Simulation summary

DFT-HSE06 gives Cu2HgSnS3Te (#8) (remark: doubtful) a theoretical energy band gap of 0.53 eV.
DFT-PBEsol predicts that cobaltous sulfide (CoS) (#87) has an average volume per atom of 13.3 Å³ per atom. Experiment gives CoS (P63/mmc) a volume of 12.66 Å³/atom (diffraction).
DFT-r2SCAN predicts that Ta3NbN4 (Imm2) has a lattice parameter a of 2.944 Å, a b of 11.54 Å, a unit-cell parameter c of 5.099 Å, a density ρ of 13.26 g/cm³, a mean distance to the closest neighbouring atom of 2.225 Å and a shortest Nb nearest-neighbour distance of 2.236 Å.
DFT-r2SCAN gives Sc2GeSe4 (#1) (P1 configuration, 61% heteroatomic pairs) an average volume per atom of 24.3 Å³ per atom.
r2SCAN+D3(BJ) predicts that LaSeCl (#59) has a density ρ of 4.787 g/cm³, a mean distance to the closest neighbouring atom of 2.953 Å, a lattice parameter a of 4.723 Å, a b of 5.243 Å, a unit-cell parameter c of 7.096 Å and an average of the 6 shortest interatomic distances from the La site of 2.969 Å.
DFT-PBEsol gives SnGe5N8 (#216) (using the SnSi5N8 cell parameters) a bulk modulus B of 411 GPa.
DFT-PBEsol predicts that Ir5Co7 (#156) (remark: not the ground state) has a theoretical energy band gap of 0.00 eV.
DFT-r2SCAN predicts that CoNiPt2 (#2) has a D(E) averaged from about 0.2 eV below to about 0.2 eV above EF of 0.773 states/eV per atom, a spin polarization near EF of -64.01 % and a maximum local spin moment of 2.209 μB.